compound, space group, system, lab value, method, calculated E_gap [eV]
Zn3La, Pm-3m, -, -, GGA-PBEsol, 0.00
B2 ZnY, -, uniaxially strained by -1.5% along [001], "unstrained ZnY (Pm-3m): band gap 0 eV (a metal, no gap)", r²SCAN, 0.00
NaCsS, P4/nmm, under 1 GPa, -, GGA-PBEsol, 2.60
Li2AuSn, F-43m, at 8 GPa, -, GGA-PBEsol, 0.00
AlMoWTi, F-43m, -, -, AM05, 0.00
ordered In0.5Al0.5P, P3m1, -3% isotropic strain within the (0001) plane, "In0.5Al0.5P (alloy, F-43m): smallest direct gap 2.69 eV (film, 5 K)", GW (G₀W₀@PBE), 1.84
Zn2BeS2Se, P3m1, +1.5% isotropic strain within the (0001) plane, -, HSE06@PBE, 3.12
NiZr2, I4/mcm, -, "band gap 0 eV (a metal, no gap)", WC, 0.00
barium carbonate, R3m, uniaxially strained by +4.5% along [0001], -, GW (G₀W₀@PBE), 6.82
Al2Ir, P4/mmm, -, -, r²SCAN+rVV10, 0.00
tetragonal rutile tin(IV) oxide, -, under 6 GPa, "SnO2 (P42/mnm) at ambient pressure: band gap 3.6 eV (300 K, optical)", GW (G₀W₀@PBE), 2.81
antifluorite dilithium telluride, Fm-3m, "+2.4% strain along [111], no Poisson relaxation", -, GW (G₀W₀@PBE), 3.61
spinel magnesium orthogermanate, -, -, "Mg2GeO4 (spinel, Fd-3m): optical gap 5.1 eV (film, spectroscopic ellipsometry)", AM05, 3.17
zinc-blende aluminum monophosphide, -, -1.2% isotropic strain within the (001) plane, unstrained AlP (F-43m): band gap 2.5 eV (0 K), HSE06@PBE, 2.21
ZnO, F-43m, at 2 GPa, "ZnO (zinc blende, F-43m) at ambient pressure: band gap 3.27 eV", HSE06@PBE, 2.48
LiPbF3, Pm-3m, on the lattice of LiBaF3, -, HSE, 5.21